Calculated properties

the Cu-In-Bi compound Cu4InBi (P-6m2) (under 8 GPa) was studied in r²SCAN, where its density of states N(E) averaged over approximately E_F ± 0.2 eV equals 0.293 states/eV per atom. wurtzite ZnO (P63mc) (+1.5% biaxial strain in the (11-20) plane) was studied in rigid-ion Morse (force field), where its average volume per atom equals 11.8 Å³/atom. When unstrained ZnO (P63mc) is measured, the volume is 11.80 Å³/atom (diffraction). Within GGA-PBEsol, PtNiSi3 (platinum nickel silicide) (P3m1) is found to have a density of states N(E) averaged over approximately E_F ± 0.2 eV of 0.445 states/eV per atom, a Drude ħω_p (rms average over x, y and z) of 6.285 eV, an intraband plasma energy for polarisation parallel to the basal plane of 6.424 eV, an unscreened plasma frequency along c of 5.997 eV, an orientationally averaged ρλ figure of merit of 9.166 10⁻¹⁶ Ω m² and a ρ_0λ within the basal plane of 8.877 10⁻¹⁶ Ω m². Within GGA-PBEsol, orthorhombic ZnGeN2 (Pna21) (+3% biaxial strain in the (001) plane) is found to have a calculated lowest direct bandgap of 1.511 eV. As measured, unstrained ZnGeN2 (Pna21) has a band gap of 3.2 eV (powder, diffuse reflectance at room temperature). Within PW91, ordered Ga0.8Al0.2P (I-4) is found to have a calculated lowest direct bandgap of 2.168 eV. Al2Ga4P3As3 (P3m1) was studied in RPBE, where its m_h* (harmonic average over directions) equals 0.222 m_e. Within PW91, W4N3 (tungsten nitride) (I4/mmm) is found to have a density of states N(E) averaged over approximately E_F ± 0.2 eV of 0.693 states/eV per atom. Within Stillinger-Weber (force field), ordered HgSe0.25Te0.75 (R3m) (under uniaxial strain of -0.5% in the [0001] direction) is found to have an average volume per atom of 32.2 Å³/atom.